Calculations on NbLi$_{3}$S$_{3}$Te [#160] with DFT (PBEsol) yield an average volume per atom of 28.6 Å³ per atom.
With r2SCAN meta-GGA, we obtain for IrYP$_{2}$ [#119] an average volume per atom of 18.1 Å³ per atom.
With r²SCAN-L, we obtain for Ga$_{2}$SiS [#122] (-1% uniaxial strain along [100]) an average volume per atom of 21.5 Å³ per atom.
Calculations on Ti$_{3}$C$_{2}$ [#164] with DFT (PBEsol) yield an average volume per atom of 11.8 Å³ per atom.
Calculations on Ti$_{3}$ZrHf$_{2}$N$_{6}$ [#12] (at 6 GPa) with r²SCAN+rVV10 yield an average volume per atom of 10.4 Å³ per atom.
Calculations on Fr6H2BrCl3 [Cm] with PET-MAD-S 1.6+D3(BJ) (machine-learned potential) yield an average volume per atom of 39.5 Å³ per atom.
With DFT (PBEsol), we obtain for Ca$_{3}$SiO [#74] (+1% biaxial strain in the (001) plane) an average volume per atom of 20.5 Å³ per atom. Measurements on unstrained Ca3SiO (Pnma) find a volume of 20.98 Å³/atom (diffraction).
With WC, we obtain for Ga$_{4}$P$_{2}$AsSb [#156] an average volume per atom of 23.2 Å³ per atom.
With HSE06 hybrid DFT, we obtain for Hg$_{2}$BeMgS$_{4}$ [#121] an average volume per atom of 21.7 Å³ per atom.
With HSE06 hybrid DFT, we obtain for AgCu$_{5}$ [#187] an average volume per atom of 13.1 Å³ per atom.
Calculations on Co$_{2}$Si [#194] with PET-OMat-S (machine-learned potential) yield an average volume per atom of 10.7 Å³ per atom. When Co2Si (Pnma) is measured, the volume is 10.89 Å³/atom (diffraction).
Calculations on HfNbSi2As2 [P4mm] with r²SCAN+SOC yield an average volume per atom of 16.9 Å³ per atom.